First-principles data

1. Cs2PdSe2 [Immm]: HSE06 calculated minimum direct energy gap 2.375 eV, hole conductivity effective mass (directional harmonic mean) 0.922 m0
2. ordered Mg₀.₇₅Hg₀.₂₅O [Imm2, orthorhombic]: HSE06 calculated minimum direct energy gap 2.492 eV
3. TiLi₂Cl₆ [R3̄, rhombohedral], on the lattice of Li2HfCl6: rev-vdW-DF2 calculated minimum direct energy gap 2.035 eV
4. HfHgF₆ [R3̄, rhombohedral]: r²SCAN (remark: doubtful: it relaxed to a cell whose proportions differ from the given one's by over 8%) calculated minimum direct energy gap 4.767 eV
5. Al₂BaB₂O₇ [R32, rhombohedral], on the lattice of BaSb2B2O7: DD-PBE0 calculated minimum direct energy gap 6.043 eV [experiment: unstrained Al2BaB2O7 (R32): optical gap 6.19 eV]
6. ordered Cs₁.₅Li₁.₅Bi [R3̄m, rhombohedral]: evGW@r2SCAN calculated minimum direct energy gap 2.176 eV
7. ZnNaKO₂ [C2/c, monoclinic]: vdW-DF3-opt1 calculated minimum direct energy gap 1.862 eV
8. inverse perovskite SnCa₃O, -3% uniaxial strain along [111]: r2SCAN0 calculated minimum direct energy gap 1.207 eV, energy relative to the unstrained structure 9.408 meV atom⁻¹, uniaxial tensile stress (negative in compression) -4.266 GPa
9. BaCaBi2O4I2 [Amm2]: HSE06 calculated minimum direct energy gap 4.184 eV
10. In₂TeS₄ [C2/m, monoclinic], -2.25% biaxial strain in the (001) plane, other dimensions held: GLLB-SC calculated minimum direct energy gap 2.177 eV
11. YLiSe₂ [P4/mmm, tetragonal]: HSE06 calculated minimum direct energy gap 1.019 eV
12. In5Al2As4P3 [R3m]: AK13 calculated minimum direct energy gap 1.317 eV
13. magnesium metasilicate post-perovskite: r2SCAN+rVV10 calculated minimum direct energy gap 6.136 eV [experiment: MgSiO3 (enstatite, Pbca): band gap 8.8 eV (300 K, normal-incidence specular reflectance)]
14. Zn₂CdSeTe₂ [P3m1, trigonal]: r²SCAN calculated minimum direct energy gap 0.592 eV
15. Li₃ClI₂ [Imm2, orthorhombic], +0.75% biaxial strain in the (001) plane: r2SCAN+D3(BJ) calculated minimum direct energy gap 4.875 eV
16. Pb₃Cd₂BaS₆ [C2/m, monoclinic]: HSE06 calculated minimum direct energy gap 1.776 eV
17. WBiBaNaO₆ [F4̄3m, cubic]: DD-PBE0 calculated minimum direct energy gap 2.954 eV
18. PNS [I2₁2₁2₁, orthorhombic]: HSE06 calculated minimum direct energy gap 3.863 eV
19. MgAl2HfO6 [R3], on the lattice of MgSc2HfO6: HSE06 calculated minimum direct energy gap 5.720 eV
20. ZrS₂ (zirconium(IV) sulfide) [R3̄m, rhombohedral], +3% biaxial strain in the (0001) plane: evGW0@r2SCAN calculated minimum direct energy gap 2.580 eV
21. Pb4CdS5 [I4]: mTASK calculated minimum direct energy gap 2.268 eV
22. ZnBeMgSe₃ [P3m1, trigonal]: r2SCANh calculated minimum direct energy gap 3.353 eV
23. Na₃ClBr₂ [P3̄m1, trigonal], at 0.5 GPa: HSE06 calculated minimum direct energy gap 5.558 eV
24. Zn₄RhSc [F4̄3m, cubic]: HSE06 calculated minimum direct energy gap 0.875 eV